MnCrF4 [I4/mcm] was studied in r2SCAN+rVV10, where its max. atomic moment equals 4.37 Bohr magnetons, its spontaneous magnetization equals 0.17 T and its energetic preference for ferromagnetism over the lowest-lying alternative ordering equals -10 meV per magnetic atom. Within DFT (r2SCAN), Mn2NF [Cm] is found to have a max. atomic moment of 3.84 Bohr magnetons, a spontaneous magnetization of 0.00 T, a magnitude of the spin polarisation P at the Fermi energy of 0.0 % and an energetic preference for ferromagnetism over the lowest-lying alternative ordering of -423.2 meV per magnetic atom. Within r2SCAN+U+rVV10, Fe3(HPO4)2(OH)5·2H2O [P1] is found to have a max. atomic moment of 4.03 Bohr magnetons, a spontaneous magnetization of 0.00 T and an energetic preference for ferromagnetism over the lowest-lying alternative ordering of -64 meV per magnetic atom. Ca2Rh3O8 [R-3m] was studied in DFT (r2SCAN) (remark: the magnetic order is undecided), where its max. atomic moment equals 0.41 Bohr magnetons, its spontaneous magnetization equals 0.07 T, its magnitude of the spin polarisation P at the Fermi energy equals 91 % and its energetic preference for ferromagnetism over the lowest-lying alternative ordering equals -6 meV per magnetic atom. Within DFT (r2SCAN), Mn2FeS3 [P6_322] is found to have a max. atomic moment of 4.21 Bohr magnetons, a spontaneous magnetization of 0.00 T and an energetic preference for ferromagnetism over the lowest-lying alternative ordering of -191 meV per magnetic atom. Within DFT-PBE, ScCrZrO5 [Cmc21] is found to have a max. atomic moment of 2.36 Bohr magnetons, a spontaneous magnetization of 0.34 T and an energetic preference for ferromagnetism over the lowest-lying alternative ordering of 0.0 meV per magnetic atom. RbMnO2 [P2_1/c] was studied in r2SCAN+U+rVV10 (remark: the magnetic order is undecided), where its max. atomic moment equals 3.43 Bohr magnetons, its spontaneous magnetization equals 0.86 T and its energetic preference for ferromagnetism over the lowest-lying alternative ordering equals 0.0 meV per magnetic atom. Within r2SCAN+U, Mg5Ni4O6(OH)3F3 [P3m1] is found to have a max. atomic moment of 1.68 Bohr magnetons and a spontaneous magnetization of 0.00 T. Within DFT (r2SCAN), YFe3 [Pm-3m] is found to have a max. atomic moment of 2.64 Bohr magnetons, a spontaneous magnetization of 1.27 T, a magnitude of the spin polarisation P at the Fermi energy of 86 % and an energetic preference for ferromagnetism over the lowest-lying alternative ordering of 58 meV per magnetic atom. Measurements on YFe3 (R-3m) find an ordered moment of 1.77 μB (polycrystal, for Fe, 2 K, mean over Fe sites) and a saturation moment per atom of 1.33 μB (2 K, SQUID magnetometry). Within DFT-PBE, Tl2MnVCl6 [Fm-3m] is found to have a max. atomic moment of 4.29 Bohr magnetons, a spontaneous magnetization of 0.00 T and an energetic preference for ferromagnetism over the lowest-lying alternative ordering of -16 meV per magnetic atom. Within r2SCAN+U, AgNiF6 [P-1] is found to have a max. atomic moment of 0.88 Bohr magnetons and a spontaneous magnetization of 0.00 T. MnAsTe [P213] was studied in DFT (r2SCAN), where its max. atomic moment equals 4.01 Bohr magnetons, its spontaneous magnetization equals 0.67 T, its magnitude of the spin polarisation P at the Fermi energy equals 100 % and its energetic preference for ferromagnetism over the lowest-lying alternative ordering equals 62 meV per magnetic atom. MnCoNi [P4/nmm] was studied in DFT (r2SCAN), where its max. atomic moment equals 3.52 Bohr magnetons, its spontaneous magnetization equals 2.06 T, its magnitude of the spin polarisation P at the Fermi energy equals 35 % and its energetic preference for ferromagnetism over the lowest-lying alternative ordering equals 13 meV per magnetic atom. CrVO5 [Cc] was studied in r2SCAN+U, where its max. atomic moment equals 0.98 Bohr magnetons, its spontaneous magnetization equals 0.17 T and its energetic preference for ferromagnetism over the lowest-lying alternative ordering equals 3 meV per magnetic atom. Within r2SCAN+U+rVV10, Na3GdMn2O6 [C2/m] is found to have a max. atomic moment of 6.80 Bohr magnetons, a spontaneous magnetization of 0.00 T and an energetic preference for ferromagnetism over the lowest-lying alternative ordering of -22 meV per magnetic atom. Within DFT (r2SCAN), VCo5Pt2 [Amm2] is found to have a max. atomic moment of 2.09 Bohr magnetons, a spontaneous magnetization of 0.87 T and a magnitude of the spin polarisation P at the Fermi energy of 37 %. Within DFT (r2SCAN), EuIr6B4 [P6/mmm] is found to have a max. atomic moment of 6.54 Bohr magnetons, a spontaneous magnetization of 0.00 T, a magnitude of the spin polarisation P at the Fermi energy of 0.0 % and an energetic preference for ferromagnetism over the lowest-lying alternative ordering of -7 meV per magnetic atom. LiAg2FeF6 [Fm-3m] was studied in r2SCAN+U, where its max. atomic moment equals 4.08 Bohr magnetons, its spontaneous magnetization equals 0.00 T and its energetic preference for ferromagnetism over the lowest-lying alternative ordering equals -1 meV per magnetic atom. Within r2SCAN+rVV10, CoFeMoO6 [P4_2nm] is found to have a max. atomic moment of 3.76 Bohr magnetons, a spontaneous magnetization of 0.00 T and an energetic preference for ferromagnetism over the lowest-lying alternative ordering of -8.6 meV per magnetic atom. Within DFT (r2SCAN), Mg3Ni4O8 [R-3m] is found to have a max. atomic moment of 1.65 Bohr magnetons, a spontaneous magnetization of 0.00 T and an energetic preference for ferromagnetism over the lowest-lying alternative ordering of -3 meV per magnetic atom. UNi2Ge2 [I4/mmm] was studied in DFT-PBEsol, where its max. atomic moment equals 1.79 Bohr magnetons, its spontaneous magnetization equals 0.00 T, its magnitude of the spin polarisation P at the Fermi energy equals 0.0 % and its energetic preference for ferromagnetism over the lowest-lying alternative ordering equals -43 meV per magnetic atom. FeNi [R-3m] was studied in DFT (r2SCAN), where its max. atomic moment equals 2.91 Bohr magnetons, its spontaneous magnetization equals 1.83 T, its magnitude of the spin polarisation P at the Fermi energy equals 71 % and its energetic preference for ferromagnetism over the lowest-lying alternative ordering equals 83 meV per magnetic atom. Experimentally, Fe0.5Ni0.5 (alloy, Fm-3m) has an ordered moment of 2.54 μB (single crystal, for Fe, 300 K, disordered, neutron scattering). Experimentally, FeNi (Fm-3m) has a saturation magnetisation of 1.596 T (298 K). Li2CaEu2F8 [I4/mmm] was studied in DFT (r2SCAN) (remark: the magnetic order is undecided), where its max. atomic moment equals 6.76 Bohr magnetons, its spontaneous magnetization equals 0.99 T and its energetic preference for ferromagnetism over the lowest-lying alternative ordering equals 0.0 meV per magnetic atom. Within DFT-PBE, manganese dioxide [C2/m] is found to have a max. atomic moment of 2.29 Bohr magnetons, a spontaneous magnetization of 0.25 T and an energetic preference for ferromagnetism over the lowest-lying alternative ordering of -95 meV per magnetic atom. In experiments on MnO2 (rutile, P42/mnm), the ordered moment is 2.34 μB (for Mn, neutron scattering).